{"compound": "GeTiCSn", "space_group": "Pmm2", "method": "PBE", "mean atomic volume [Å³ per atom]": 20}
{"compound": "GeSi2N4", "space_group": "Imma", "system": "+1.6% biaxial strain in the (001) plane", "method": "GFN1-xTB (tight binding)", "mean atomic volume [Å³ per atom]": 10}
{"compound": "rhombohedral LiPO3", "space_group": "R3m", "method": "rev-vdW-DF2", "mean atomic volume [Å³ per atom]": 16, "experiment": "LiPO3 (P21/c): volume 11.91 Å³/atom (diffraction)"}
{"compound": "trigonal ordered Mg0.5Zn0.5O", "space_group": "P3m1", "system": "+1.5% biaxial strain in the (0001) plane", "method": "PBE", "mean atomic volume [Å³ per atom]": 12}
{"compound": "hexagonal BaLa3Sb3S", "space_group": "P-6m2", "method": "PET-OMat-S (machine-learned potential)", "mean atomic volume [Å³ per atom]": 40}
{"compound": "trigonal HfNbN2", "space_group": "P3m1", "method": "LDA", "mean atomic volume [Å³ per atom]": 13}
{"compound": "orthorhombic Ga3AlN2P2", "space_group": "Cmm2", "system": "+2.4% biaxial strain in the (001) plane", "method": "MACE-MPA-0 (machine-learned potential)", "mean atomic volume [Å³ per atom]": 16}
{"compound": "Bi3InSe3Te3", "space_group": "R3m", "method": "GFN1-xTB (tight binding)", "mean atomic volume [Å³ per atom]": 28}
{"compound": "trigonal K2PtC2", "space_group": "P-3m1", "method": "PBE", "mean atomic volume [Å³ per atom]": 25}
{"compound": "hexagonal NbSiC2", "space_group": "P63mc", "system": "at 8 GPa", "method": "PBE", "mean atomic volume [Å³ per atom]": 12}
{"compound": "trigonal In3GaSe3S", "space_group": "P3m1", "method": "PET-MAD-S 1.6+D3(BJ) (machine-learned potential)", "mean atomic volume [Å³ per atom]": 27}
{"compound": "Pb2CoZnO4", "space_group": "P4/mmm", "method": "rVV10", "mean atomic volume [Å³ per atom]": 16}
{"compound": "tetragonal FeSb2", "space_group": "I4/mcm", "method": "PBEsol", "mean atomic volume [Å³ per atom]": 19, "experiment": "FeSb2 (Pnnm): volume 20.32 Å³/atom (diffraction)"}
{"compound": "orthorhombic Pb2ZrGeO6", "space_group": "Amm2", "method": "PET-MAD-S 1.6 (machine-learned potential)", "mean atomic volume [Å³ per atom]": 14}
{"compound": "monoclinic AlSbP2Cl2", "space_group": "P2/m", "method": "PBE", "mean atomic volume [Å³ per atom]": 23}
{"compound": "hexagonal WMo3S6Se2", "space_group": "P-6m2", "method": "PET-OMat-S+D3(BJ) (machine-learned potential)", "mean atomic volume [Å³ per atom]": 18}